Compound & Symmetry & System & Theory & Remark & Result & lab value \\
\hline
Ta2Nb3N5 & Amm2 & - & DFT-PBE & - & lattice constant a 2.888 Å; lattice constant b 14.78 Å; lattice constant c 5.120 Å; density 10.80 g/cm³; mean distance to the nearest neighbour 2.226 Å & - \\
Sc₂Ni₂SnTe & R3m, rhombohedral & external pressure of 9 GPa & DFT-PBEsol & - & lattice constant a 4.181 Å; lattice constant c 20.46 Å; density 7.294 g/cm³; mean distance to the nearest neighbour 2.529 Å; shortest distance from Ni to its first shell of neighbours 2.498 Å; longest distance from Ni to its first shell of neighbours 2.599 Å & - \\
In2AlN3 & P-3m1 & at 4 GPa & DFT-PBE & - & lattice constant a 3.157 Å; lattice constant c 7.825 Å; density 7.345 g/cm³; mean distance to the nearest neighbour 2.207 Å; shortest distance from Al to its first shell of neighbours 2.125 Å; longest distance from Al to its first shell of neighbours 2.125 Å & - \\
LiV₂F₇ & C2/c, monoclinic & - & PBE+U & - & lattice constant a 17.56 Å; lattice constant b 4.929 Å; lattice constant c 5.596 Å; β of the conventional cell 91.80 ° & - \\
W₂GeSi₃ & Cmmm, orthorhombic & ε_[100] = -1%, uniaxial & DFT-PBEsol & - & lattice constant a 6.394 Å; lattice constant b 15.83 Å; lattice constant c 3.238 Å; density 10.63 g/cm³; mean distance to the nearest neighbour 2.612 Å; shortest distance from W to its first shell of neighbours 2.602 Å & - \\
Pt₃Cd₃Sn₂ & Pmm2, orthorhombic & under biaxial strain of +2% in the (001) plane & DFT-PBE & - & lattice constant a 3.498 Å; lattice constant b 8.382 Å; lattice constant c 5.850 Å; density 11.23 g/cm³; mean distance to the nearest neighbour 2.748 Å; shortest distance from Pt to its first shell of neighbours 2.650 Å & - \\
klockmannite cupric selenide & - & - & DFT-PBEsol & - & lattice constant a 3.965 Å; lattice constant c 17.17 Å; density 6.073 g/cm³; mean distance to the nearest neighbour 2.350 Å & a = 3.938, c = 17.25 Å (klockmannite), density 5.99 g/cm³ (298 K) \\
Ta₂O₅ (tantalum(V) oxide) & Pbam, orthorhombic & - & DFT-PBEsol & - & lattice constant a 5.703 Å; lattice constant b 11.96 Å; lattice constant c 3.572 Å; density 6.022 g/cm³; mean distance to the nearest neighbour 1.864 Å; shortest distance from O to its first shell of neighbours 1.821 Å & Ta2O5 (β (orthorhombic)): density 8.18 g/cm³ (296 K) \\
HfTi₃Si₄ & Pmmm, orthorhombic & - & DFT-PBEsol & - & lattice constant a 3.666 Å; lattice constant b 4.266 Å; lattice constant c 7.606 Å; density 6.065 g/cm³; mean distance to the nearest neighbour 2.622 Å & - \\
BaCaZr₂O₆ & P4/mmm, tetragonal & - & DFT-PBE & - & lattice constant a 4.176 Å; lattice constant c 8.348 Å; density 5.200 g/cm³; mean distance to the nearest neighbour 2.244 Å; shortest distance from Zr to its first shell of neighbours 2.038 Å; longest distance from Zr to its first shell of neighbours 2.135 Å & - \\
monoclinic LiVO3 & C2/c & - & DFT-PBEsol & - & lattice constant a 10.23 Å; lattice constant b 8.303 Å; lattice constant c 5.826 Å; density 3.054 g/cm³; mean distance to the nearest neighbour 1.738 Å; β of the conventional cell 111.5 ° & a = 10.155, b = 8.421, c = 5.881 Å (powder XRD, on the paper's own axes), density 3.0005 g/cm³ (monoclinic) \\
Ba₃Au₂ & R3̄, rhombohedral & - & DFT-PBEsol & doubtful & lattice constant a 9.947 Å; longest distance from Ba to its first shell of neighbours 3.959 Å & - \\
MnBi₂Te₄ & - & sheet & DFT-PBEsol & - & lattice constant a 4.257 Å; mean distance to the nearest neighbour 2.956 Å; height between the outermost atoms 10.78 Å & - \\
RhCo₆Ni₅ & P3m1, trigonal & ε_[0001] = -0.8%, uniaxial & DFT-PBE & - & lattice constant a 2.536 Å; lattice constant c 24.18 Å; density 9.243 g/cm³; mean distance to the nearest neighbour 2.463 Å; shortest distance from Rh to its first shell of neighbours 2.536 Å; longest distance from Rh to its first shell of neighbours 2.615 Å & - \\
Sc₂InGaO₆ & R3, rhombohedral & - & DFT-PBEsol & - & lattice constant a 5.293 Å; lattice constant c 13.98 Å; density 5.441 g/cm³; mean distance to the nearest neighbour 2.016 Å; shortest distance from O to its first shell of neighbours 1.961 Å; longest distance from O to its first shell of neighbours 2.264 Å & - \\
PdNiSi₂ & P2₁/m, monoclinic & under biaxial strain of -0.5% in the (001) plane & DFT-PBEsol & - & lattice constant a 5.295 Å; lattice constant b 3.399 Å; lattice constant c 5.860 Å; density 6.968 g/cm³; mean distance to the nearest neighbour 2.326 Å; shortest distance from Pd to its first shell of neighbours 2.429 Å & - \\